crystal & symmetry & case & method & cell volume per atom [Å3/atom] & measured \\
\hline
Sn2Cu5Pd & Pm & +1% uniaxial strain parallel to [100] & SevenNet-0 (machine-learned potential) & 14.8 & - \\
SnSi7 & Pm & under biaxial strain of -0.5% in the (001) plane & DFT (PBE) & 21.9 & - \\
Be & P63/mmc & at 16 gigapascals & PET-OMAD-S (machine-learned potential) & 7.0 & Be (P63/mmc) at ambient pressure: volume = 8.11 Å³/atom (diffraction) \\
SiO2 & Ima2 & under biaxial strain of +1% in the (001) plane & CHGNet 0.3.0 (machine-learned potential) & 18.8 & unstrained SiO2 (P3221): volume = 12.56 Å³/atom (298 K, diffraction) \\
Ge3Si & R3m & under biaxial strain of -3% in the (10-10) plane & PW91 & 22.0 & - \\
Ba4KSb3O & I4/mcm & under biaxial strain of -2.25% in the (010) plane & SevenNet-l3i5 (machine-learned potential) & 36.5 & - \\
Ge8S3Se5 & C2/m & - & DFT (PBE) & 21.6 & - \\
Ta2LuYO8 & P2 & - & DFT (PBEsol) & 12.0 & - \\
Ni2CoFe & Fm-3m & - & EAM (force field) & 11.3 & - \\
MoWNb2Se8 & Pmm2 & - & rev-vdW-DF2 & 21.2 & - \\
TaLiO3 & Cmcm & - & SevenNet-l3i5+D3(BJ) (machine-learned potential) & 14.2 & TaLiO3 (R3c): volume = 10.56 Å³/atom (diffraction) \\
GaInN2 & P4/mmm & at 5 gigapascals & TPSS & 11.2 & - \\
GeSiO4 & Cmmm & - & DFT (PBEsol) & 8.7 & - \\
hexagonal close-packed Os & - & +2% uniaxial strain parallel to [11-20] & PET-OMat-S (machine-learned potential) & 14.5 & unstrained Os (P63/mmc): volume = 13.98 Å³/atom (diffraction) \\
Au3Cu & Pm-3m & - & WC & 16.0 & volume = 15.76 Å³/atom (diffraction) \\
Sr4Ca3Ni3 & P63mc & - & DFT (PBE) & 31.8 & - \\